Within DFT (PBEsol), the (100) face of NaInSeTe [C2/m] (film thickness 4.0 Å) is found to have a calculated smallest direct gap of 2.300 eV.
The (010) face of MgSi [P1̄] (film thickness 5.8 Å) was studied in RPBE, where its density of states within about 0.2 eV of the Fermi level equals 0.292 states/eV per atom.
Within DFT (r2SCAN), GeSi5 [P3m1] is found to have a calculated widest gap near the Fermi level of 0.585 eV and a calculated gap between filled and empty levels of 0.585 eV.
In experiments on Sr2CrO4 (Pna21), the volume is 14.80 Å³/atom (diffraction). Within PET-OMat-S (machine-learned potential), alpha-Sr₂CrO₄ is found to have a volume of 13.5 Å³/atom.
A sheet of 2H-CdI2 [P-3m1] (1 layer) was studied in PET-OMAD-S+D3(BJ) (machine-learned potential), where its cleavage energy equals 0.36 J/m2.
The neutral point defect V_{Ge} in rutile GeO₂ [P4₂/mnm] (supercell of 24 atoms) was studied in DFT (LDA) (remark: doubtful: the moment doesn't fit the electron count, so bands are partly filled on this k-mesh), where its net spin moment of the cell equals 3.657 μB and its largest spin moment on one atom equals 0.356 μB.
The point defect Nb_{Ta} in TiTaAl₆ [Cmmm] (1/4 substitution) was studied in DFT (r2SCAN), where its density of states within about 0.4 eV of the Fermi level equals 0.294 states/eV per atom.
B substituting for N in CaN2 [I4/mmm] (1 in 16) was studied in DFT (r2SCAN), where its substitution energy equals -0.09 eV.
GaAlP2 [Pm] was studied in GFN1-xTB (tight binding), where its volume equals 21.9 Å³/atom.
Experiment gives bulk Cu0.75Ni0.25 (alloy, Fm-3m) a band gap of 0 eV (metallic, no gap). Within AM05, the (111) surface of Cu3Ni [Pm-3m] (4.1 Å film) is found to have a calculated band gap of 0.00 eV.
Within DFT (PBEsol), a neutral C vacancy in SiC [I-4m2] (under +1% of biaxial strain in the (001) plane, 32-atom cell, Si-rich) is found to have a formation energy of 4.05 eV.
Within DFT (PBE), a (110) slab of RuAl (thickness ≈ 11 Å, Ta substituted for the outermost Al) is found to have a mean distance to the nearest neighbour of 2.595 Å, a height between the outermost atoms of 8.673 Å and a distance from a replaced site to the nearest atom of the rest of the film of 2.602 Å.
Within DFT (PBE), the (110) face of SnSi₂ [Imma] (hydrogen-terminated film, 3.9 Å thick) is found to have a surface energy relative to the bulk and H2 molecules of 0.187 J/m².
Within DFT (PBE), the (112̄0) face of ordered Cd₀.₅Zn₀.₅Se₀.₅Te₀.₅ [R3m] (film thickness 10.9 Å) is found to have an electron affinity of 4.13 eV.
Within DFT (PBE), the point defect F_{O} (2-fold site) in InVO₃ [R32] (16.7% F substitution) is found to have a density of states within about 0.4 eV of the Fermi level of 0.339 states/eV per atom, a spin polarisation near the Fermi level of 81.52 %, a net spin moment of the cell of 4.868 μB and a largest spin moment on one atom of 1.752 μB.
ordered Hg₀.₅Zn₀.₅S [P3m1] was studied in DFT (PBEsol), where its lattice constant a equals 3.946 Å, its lattice constant c equals 6.585 Å, its density equals 6.173 g/cm³, its mean distance to the nearest neighbour equals 2.377 Å and its shortest distance between two atoms equals 2.309 Å.
Within DFT (PBE), the (112̄0) face of GeMg₂Se₃ [P3̄m1] (film thickness 3.9 Å) is found to have a surface energy of 0.24 J/m2.
Within DFT (PBE), ordered In₀.₆Al₀.₂Ga₀.₂P₀.₆As₀.₄ [Cm] is found to have a hole mass (harmonic mean over directions) of 0.112 m_e and an energy of mixing from In3Ga2P3As2 and In3Al2P3As2 in the Cm structure of -3.096 meV/atom.
ordered W₀.₅Mo₀.₅Te₂ [P6̄m2] was studied in DFT (LDA), where its bulk modulus equals 46 GPa.
The (100) face of orthorhombic Cu₂GeSe₃ (film thickness 6.0 Å) was studied in DFT (PBE), where its density of states within about 0.2 eV of the Fermi level equals 0.416 states/eV per atom.
Within revPBE+D3(BJ), the (010) surface of Mg2HgZnO4 [Amm2] (15.9 Å film) is found to have an ionization potential of 5.38 eV.
A two-dimensional (2D) nanosheet of ordered Hf₀.₅Zr₀.₅S₂ [C2/m] (2-layer slab) was studied in PBE+D3(BJ), where its electron affinity equals 5.31 eV.
The point defect Ca_{Y} in KYC₄ [C2/m] (1/6 substitution) was studied in DFT (PBE), where its substitution energy equals 2.73 eV.
Within DFT (PBEsol), a two-dimensional (2D) nanosheet of Nb₂W₂MoS₁₀ is found to have a calculated widest gap near the Fermi level of 1.405 eV and a calculated gap between filled and empty levels of 0.000 eV.